Q: What does SevenNet-l3i5 (machine-learned potential) give for bismuth monotelluride in Fm-3m, cubic?
A: The atomic volume is 34.5 A^3/atom.
Experiment gives it a volume of 33.85 Å³/atom (diffraction).

Task: estimate the GFN1-xTB (tight binding) result for 2H-WSe2 in P63/mmc (-3% uniaxial strain along [0001]).
Answer: atomic volume 18.4 A^3/atom
In experiments on unstrained WSe2 (P63/mmc), the volume is 20.26 Å³/atom (diffraction).

Q: What does GGA-PBEsol give for lanthanum scandate in P3m1, trigonal?
A: The atomic volume is 13.6 A^3/atom.
As measured, LaScO3 (Pnma) has a volume of 13.31 Å³/atom (diffraction).

Q: What does PBE+D3(BJ) give for Nb2 S3 Te1 in P3m1, trigonal?
A: The atomic volume is 20.2 A^3/atom.